Simulation summary

formula	space group	system	experiment	functional	remark	enthalpy of formation [eV/atom]
4H-SiC	-	-	formation enthalpy -66.6 kJ/mol (4H)	PET-OMat-S (machine-learned potential)	-	-0.26
orthorhombic Mg₃ZnS₃Se	#38	-	-	GGA-PBEsol	doubtful: it includes the strain energy of another functional's geometry	-1.23
cubic CsW₂O₆	#227	-	-	GGA-PBE	doubtful: it includes the strain energy of another functional's geometry	-2.24
hexagonal ordered Si₀.₅Ge₀.₅O₂	#186	-	-	DFT-LDA	-	-2.41
orthorhombic Al₂SnO₅	#63	-	-	MACE-MPA-0 (machine-learned potential)	-	-2.60
rhombohedral ordered GaP₀.₆As₀.₄	#160	-	-	PET-OMAD-S+D3(BJ) (machine-learned potential)	-	-0.33
rhombohedral ZnAl₃C₃	#160	-	-	vdW-DF	doubtful: it includes the strain energy of another functional's geometry	0.02
rhombohedral TaSiC₂	#160	-	-	GGA-PBEsol	-	0.09
orthorhombic ordered Hf₀.₅Ti₀.₅N	#59	-	-	SevenNet-0 (machine-learned potential)	-	-1.81
InSbTe3	R3m	-	-	PET-MAD-S 1.6 (machine-learned potential)	doubtful: it includes the strain energy of another functional's geometry	-0.27
rhombohedral Hf₂Zr₂CN₃	#160	-	-	GGA-PBE	doubtful: it includes the strain energy of another functional's geometry	-1.68
Sb₂S₃	-	2D sheet	-	DFT-LDA	-	-0.27
orthorhombic TiGe₂O₆	#21	-	-	GGA-PBE	-	-2.07
orthorhombic Al₂In₂P₂AsSb	#25	-	-	GGA-PBE	-	-0.29
monoclinic Ba₃Sr₃P₄O₁₆	#12	-	-	GGA-PBEsol	-	-2.99
D023 ZrAl₃	-	-	formation enthalpy -206 kJ/mol, or -0.535 eV per atom (at 298 K, by solution calorimetry)	GGA-PBEsol	doubtful: it includes the strain energy of another functional's geometry	-0.50
Mo₃Te₅Se	-	2D sheet	-	PET-OMat-S (machine-learned potential)	-	-0.34
MoReS4	Pm	sheet, 1 layer	-	PBE+D3(BJ)	-	-0.62
trigonal W₂MoO₉	#164	-	-	GGA-PBEsol	-	-2.11
Mo2SSe3	C2/m	sheet, 1 layer	-	PBE+D3(BJ)	-	-0.66
In3Ga2As5	Cm	-	-	GGA-PBE	-	-0.27
orthorhombic WSnS₄	#74	-	-	PET-OMAD-S (machine-learned potential)	-	-0.47
triclinic Te₄S₅	#1	-	-	GGA-PBEsol	-	0.03
rhombohedral Zn₂SnGeS₆	#146	-	-	PBE+D3(BJ)	-	-0.46
SnSiC2	P3m1	-	-	PBE+D3(BJ)	doubtful: it includes the strain energy of another functional's geometry	0.43
hexagonal MgS	#186	-	MgS (niningerite, Fm-3m): formation enthalpy -348 kJ/mol (298.15 K)	GGA-PBEsol	doubtful: it includes the strain energy of another functional's geometry	-1.42
2H-SnS2	P-3m1	-	formation enthalpy -168 kJ/mol (trigonal)	revPBE+D3(BJ)	doubtful: it includes the strain energy of another functional's geometry	-0.64
rhombohedral GeCr₂SiTe₆	#146	-	-	r²SCAN	doubtful: it includes the strain energy of another functional's geometry	-0.30
rhombohedral In₂Ga₂SbAsBi₂	#160	-	-	PBE+D3	doubtful: it includes the strain energy of another functional's geometry	-0.01
ZrSnTe₁₀	-	2D sheet	-	GGA-PBEsol	doubtful: it includes the strain energy of another functional's geometry	-0.16
HfSn2S6	R-3	sheet, 1 layer	-	PBE+D3(BJ)	-	-0.77
CrB-type VB	-	-	formation enthalpy -33.1 kcal/mol (298 K)	GGA-PBE	-	-0.86